DFT results

* Pd3AuBi6Sb2 in R-3, No. 148: SevenNet-0 (machine-learned potential) lowest optical phonon at the zone centre (negative if imaginary) 16.26 cm⁻¹
* Co3Pt4Cu in P4/mmm, No. 123: HSE (remark: doubtful: the cells may be in different spin or electronic states, so their differences needn't come from the stated change) magnetic moment 1.0 μB per atom
* AlICl6 in P2_1, No. 4, Te on the I site (Te_I), on 1 of 6 sublattice sites: rVV10 (remark: doubtful) calculated widest gap near the Fermi level 1.021 eV
* La2Pd2In in P4/mbm, No. 127, neutral La vacancy (V_La), supercell size: 30 atoms, reference: pure elements: HSE (remark: doubtful: it includes the strain energy of another functional's geometry) formation energy 3.5 eV
* AuSe6Br2 in P-1, No. 2, Cl on the Br site (Cl_Br), on 1 of 6 sublattice sites: PET-OMAD-S (machine-learned potential) (remark: doubtful: it includes the strain energy of another functional's geometry) substitution energy -0.1 eV
* CdZn3SeTe3 in R3m, No. 160, Bi on the Te site (Bi_Te) (site 3 of 3), on 1 of 12 sublattice sites: DFT-LDA (remark: doubtful: it includes the strain energy of another functional's geometry) substitution energy 1.8 eV
* Ru2Co2NiAl5 in Amm2, No. 38: r²SCAN lattice constant a 2.978 Å, lattice constant b 4.054 Å, lattice constant c 20.31 Å, density 6.958 g/cm³, mean distance to the nearest neighbour 2.470 Å, shortest distance between two atoms 2.418 Å
* ordered Hf0.75Zr0.25N in P-6m2, No. 187, neutral Hf vacancy (V_Hf) (site 2 of 2), supercell of 32 atoms: DFT-LDA density of states within about 0.4 eV of the Fermi level 0.260 states/eV per atom
* VSn2PtS7Te in Cm, No. 8: GGA-PBEsol formation energy -0.4 eV per atom
* TaSnS4 in P2_1/m, No. 11, Nb on the Ta site (Nb_Ta), on 1 of 4 sublattice sites: r2SCAN+D3(BJ) density of states within about 0.4 eV of the Fermi level 0.248 states/eV per atom
* LiYS2 in I41/amd: DFT-LDA (remark: doubtful: it includes the strain energy of another functional's geometry) formation energy -2.0 eV per atom
* Ga3Al2BAs6 in C2, No. 5: r2SCAN+rVV10 calculated widest gap near the Fermi level 1.408 eV, calculated gap between filled and empty levels 1.408 eV
* RhPt2Sn4 in R-3m, No. 166, (10-11) facet, t_film = 10.9 Å: r2SCAN+SOC work function 4.4 eV
* Ti3Ta2Nb2N7 in Cm, neutral Ti vacancy (site 1 of 3), 42-atom cell: r²SCAN mean outward shift of the defect site's first shell of neighbours 0.149 Å, largest shift of a host atom 0.186 Å
* Ti5MnRh4 in P4/mmm, No. 123: PET-OMat-S (machine-learned potential) (remark: without LO-TO splitting) highest zone-center phonon 327 cm⁻¹
* CoNiCu in P4mm, No. 99, (110) facet, t_film = 3.5 Å: GGA-PBEsol density of states within about 0.2 eV of the Fermi level 1.376 states/eV per atom, spin polarisation near the Fermi level -65.82 %, largest spin moment on one atom 1.850 μB
* ZrCu2Sn in P6_3/mmc, No. 194, neutral Sn vacancy (V_Sn), supercell size: 32 atoms, reference: pure elements: SOGGA (remark: doubtful: it includes the strain energy of another functional's geometry) formation energy 2.9 eV
* HfSnS2 in R-3m, No. 166: TM (remark: doubtful: it includes the strain energy of another functional's geometry) formation energy -1.2 eV per atom
* MgAg2SiS4 in I-42m, neutral Mg vacancy, 32-atom cell: PBEsol+D3(BJ) net spin moment of the cell 0.054 μB, largest spin moment on one atom 0.003 μB
* Zr8C3N4O in R-3m, Si substituting for C, 1 in 6: r²SCAN substitution energy 3.7 eV
* Hf3S5Te in P31m, No. 157: r2SCAN+D3(BJ) formation energy -1.7 eV per atom
* ZnV2O6 in Amm2, No. 38, neutral Zn antisite on the vanadium site (Zn_V) (7-fold site), supercell of 36 atoms: GGA-PBEsol (remark: doubtful: the moment doesn't fit the electron count, so bands are partly filled on this k-mesh) calculated widest gap near the Fermi level 0.976 eV, calculated gap between filled and empty levels 0.000 eV; vs experimental value: undoped ZnV2O6 (C2/m): band gap 2.09 eV (powder, diffuse reflectance)
* NiAu4Cu3 in Pmmm, No. 47, neutral Cu antisite on the Ni site (Cu_Ni), supercell of 32 atoms: HSE density of states within about 0.4 eV of the Fermi level 0.257 states/eV per atom
* Mg6S5Se in C2/m, No. 12, (010) facet, t_film = 16.6 Å: SevenNet-0+D3(BJ) (machine-learned potential) surface energy 1.3 J/m²